{"compound": "Ti2VCN2", "space_group": "C2/m, #12", "system": "ε_biax = -1% in the (100) plane", "method": "LAK", "density of states within about 0.4 eV of the Fermi level [states/eV per atom]": 0.399}
{"compound": "Nb8CN7", "space_group": "C2/m", "method": "LDA (VWN)", "density of states within about 0.4 eV of the Fermi level [states/eV per atom]": 0.282}
{"compound": "Ta2Mo4CN5", "space_group": "P3m1", "system": "+2% biaxial strain in the (0001) plane, other dimensions held", "method": "LDA", "density of states within about 0.4 eV of the Fermi level [states/eV per atom]": 0.411}
{"compound": "Ti3AlC2", "space_group": "P63/mmc", "system": "-3% biaxial strain in the (0001) plane, other dimensions held", "method": "LDA", "remark": "doubtful: the average over energy may be far from the value at the Fermi level itself, and can even change the other way", "density of states within about 0.4 eV of the Fermi level [states/eV per atom]": 0.340}
{"compound": "Bi5SbAs6", "space_group": "Cm, #8", "method": "PBE", "density of states within about 0.4 eV of the Fermi level [states/eV per atom]": 0.216}
{"compound": "ordered Hg0.25Zn0.75Ba0.5Ca0.5O2", "space_group": "P4/mmm, #123", "system": "-0.8% uniaxial strain parallel to [100]", "method": "r2SCAN", "density of states within about 0.4 eV of the Fermi level [states/eV per atom]": 0.122}
{"compound": "ordered Hf0.25Zr0.25Ti0.5GeSi", "space_group": "C2, #5", "system": "+2.4% uniaxial strain parallel to [100]", "method": "PBE", "density of states within about 0.4 eV of the Fermi level [states/eV per atom]": 0.366}
{"compound": "rock-salt indium monophosphide", "space_group": "Fm-3m, #225", "method": "PBEsol", "density of states within about 0.4 eV of the Fermi level [states/eV per atom]": 0.458, "shear modulus (Hill average) [GPa]": 40.72, "Young's modulus (Hill average) [GPa]": 105.4, "Poisson's ratio (Hill average)": 0.294, "longitudinal speed of sound in a polycrystal [km/s]": 4.841, "transverse speed of sound in a polycrystal [km/s]": 2.614, "experimental value": "InP (F-43m): shear modulus 34.3 GPa (isotropic average of measured elastic constants), Young's modulus 86 GPa, longitudinal speed of sound 5.13 km/s; InP (zincblende, F-43m): Poisson's ratio 0.369 (single crystal, 300 K, stress and transverse strain within {111} plane, from measured elastic constants, ultrasonic wave velocities), transverse speed of sound 3.1 km/s (300 K)"}
{"compound": "ZrTi6PtSi8", "space_group": "Pm, #6", "system": "+2.25% uniaxial strain parallel to [001]", "method": "LDA", "density of states within about 0.4 eV of the Fermi level [states/eV per atom]": 0.536}
{"compound": "Co2Si (dicobalt silicide)", "space_group": "Fm-3m, #225", "system": "alternating spin-up and spin-down (110) planes", "method": "LDA", "remark": "doubtful", "density of states within about 0.4 eV of the Fermi level [states/eV per atom]": 1.305}
{"compound": "Ta5Ge3", "space_group": "I4/mcm, #140", "system": "ε_biax = +0.5% in the (001) plane", "method": "PBEsol", "density of states within about 0.4 eV of the Fermi level [states/eV per atom]": 0.383}
{"compound": "Si8C5Ge3", "space_group": "Pm, #6", "system": "at 20 gigapascals", "method": "PBE", "density of states within about 0.4 eV of the Fermi level [states/eV per atom]": 0.175}
{"compound": "ordered Sn0.5Si0.5Ge4C", "space_group": "Cm, #8", "system": "ε_biax = -1.6% in the (010) plane", "method": "r2SCAN+rVV10", "density of states within about 0.4 eV of the Fermi level [states/eV per atom]": 0.078}
{"compound": "Nb2CN", "space_group": "Cmmm, #65", "method": "PBE", "density of states within about 0.4 eV of the Fermi level [states/eV per atom]": 0.398}
{"compound": "Hf2Ti3VN6", "space_group": "Cm, #8", "system": "uniaxial strain ∥ [001]: +1.5%, transverse dimensions constant", "method": "r2SCAN", "density of states within about 0.4 eV of the Fermi level [states/eV per atom]": 0.392, "energy relative to the unstrained cell [meV/atom]": 3.542, "uniaxial stress, positive in tension [GPa]": 7.324}
{"compound": "Ni3AgCu2Sn2", "space_group": "Cmmm", "system": "-0.8% biaxial strain in the (100) plane", "method": "PBE", "remark": "doubtful", "density of states within about 0.4 eV of the Fermi level [states/eV per atom]": 0.510}